Simulation summary

ZnCd2Te3 (space group P3m1) | hybrid DFT (HSE06) | computed lowest direct bandgap 1.552 eV
Cu₂SnSTeSe (space group P2₁, monoclinic) | PBE0-1/3+SOC | computed lowest direct bandgap 1.795 eV
ordered Sn₀.₆Ge₀.₄S₂ (space group P-3m1, trigonal), -2.4% equibiaxial strain in (0001), other strain components zero | rVV10 | computed lowest direct bandgap 0.916 eV
GaAl₃N₂P₂ (space group Pm, monoclinic), uniaxial [001] strain of +3% | evGW@r2SCAN | computed lowest direct bandgap 2.118 eV
CdZnSeTe (space group R3m, rhombohedral), at the lattice parameters of HgZnSeTe | PBE0 | computed lowest direct bandgap 1.480 eV
Be₂AsN₃ (space group Cmc2₁, orthorhombic), 10 GPa | hybrid DFT (HSE06) | computed lowest direct bandgap 5.540 eV
Ba₂GeO₄ (space group I4/mmm, tetragonal), uniaxial [001] strain of -1% | rSCAN | computed lowest direct bandgap 3.565 eV
CdCN2 (space group R-3m), +3% shear strain between [0001] and [11-20] | hybrid DFT (HSE06) | computed lowest direct bandgap 3.673 eV | E_strain 0.529 meV atom⁻¹ | shearing stress (τ) 0.420 GPa
CaSnSeO₆ (space group P312, trigonal) | hybrid DFT (HSE06) | computed lowest direct bandgap 4.413 eV
MgAl₂TiO₆ (space group R-3, rhombohedral) | hybrid DFT (HSE06) | computed lowest direct bandgap 5.192 eV
Ca₄LaB₃O₁₀ (space group Cm, monoclinic), 5 GPa | hybrid DFT (HSE06) | computed lowest direct bandgap 6.307 eV
Zr3S2Se4 (space group R3) | DD-RSH-CAM | computed lowest direct bandgap 1.928 eV
KTl₂InBr₄ (space group P2/m, monoclinic) | hybrid DFT (HSE06) | computed lowest direct bandgap 2.486 eV
CsCuS (space group Cmcm), +2.4% uniaxial strain along [010], other dimensions held | hybrid DFT (HSE06) | computed lowest direct bandgap 2.719 eV
Hf₂PtS₄Se₂ (space group P3m1, trigonal) | DD-PBE0 | computed lowest direct bandgap 1.770 eV
ordered InSe₀.₂₅S₀.₇₅ (space group Cm, monoclinic), biaxially strained by -0.5% in the (100) plane | HSE06+D3(BJ) | computed lowest direct bandgap 1.587 eV | E_strain 0.399 meV atom⁻¹ | mean in-plane stress σ∥ (positive = tensile) -0.493 GPa
Li₂GeSe₂Te (space group Imm2, orthorhombic), biaxially strained by -1.5% in the (001) plane | HISS+SOC | computed lowest direct bandgap 2.343 eV
CdSbCl (space group P21/m) | r2SCAN50 | computed lowest direct bandgap 3.454 eV
HgGaSbTe (space group R3m) | ωB97X | computed lowest direct bandgap 3.890 eV
HgInBr (space group F-43m, cubic) | MS2 | computed lowest direct bandgap 2.058 eV
Nowotny–Juza LiZnAs, uniaxial [110] strain of +1% | WC | computed lowest direct bandgap 0.551 eV [measured: unstrained LiZnAs (F-43m): band gap 1.51 eV]
Cd₅ZnSSe₅ (space group R3, rhombohedral), biaxially strained by +0.5% in the (0001) plane | PBEsol+D3 | computed lowest direct bandgap 0.819 eV
ordered GeS₀.₅Te₀.₅ (space group R3m, rhombohedral), 2 GPa | TASK | computed lowest direct bandgap 0.692 eV
Ca3SeC3 (space group P-6m2), -2.25% uniaxial strain along [0001] | hybrid DFT (HSE06) | computed lowest direct bandgap 2.783 eV | E_strain 4.003 meV atom⁻¹ | stress along the uniaxial loading direction (positive for tension) -2.993 GPa
2H-MoTe2 (space group P63/mmc), +4.5% shear strain between [1-100] and [0001] | evGW0@PBEsol | computed lowest direct bandgap 1.396 eV [measured: unstrained MoTe2 (P63/mmc): smallest direct gap 1.03 eV (room-temperature photoluminescence)]
ordered Ge₀.₅Si₂.₅N₄ (space group F-43m, cubic), uniaxial [111] strain of +1.6% | hybrid DFT (HSE06) | computed lowest direct bandgap 4.755 eV | E_strain 4.951 meV atom⁻¹ | stress along the uniaxial loading direction (positive for tension) 11.67 GPa
ordered GaAs₀.₆Sb₀.₄ (space group I-4m2, tetragonal) | revPBE0 | computed lowest direct bandgap 1.445 eV [measured: GaAs0.6Sb0.4 (alloy, F-43m): band gap 0.95 eV (298 K, E0 transition; flash-evaporated films and bulk samples, optical measurement)]
RbCdSbBr₃Cl₃ (space group P1, triclinic), uniaxial [100] strain of +0.8% | hybrid DFT (HSE06) | computed lowest direct bandgap 3.968 eV
Al5As3Sb2 (space group Imm2), +3% biaxial strain in the (001) plane, other dimensions held | DFT (LDA) | computed lowest direct bandgap 0.669 eV
ordered Ga₀.₂Al₀.₈N (space group Immm, orthorhombic) | evGW0@r2SCAN | computed lowest direct bandgap 5.269 eV
CaO₂ (space group Immm, orthorhombic), biaxially strained by -2.25% in the (100) plane | hybrid DFT (HSE06) | computed lowest direct bandgap 4.700 eV
Ba₂Cu₂ZnO₂Se₂ (space group I4/mmm, tetragonal) | hybrid DFT (HSE06) | computed lowest direct bandgap 1.473 eV [measured: band gap 2.22 eV (powder, diffuse reflectance)]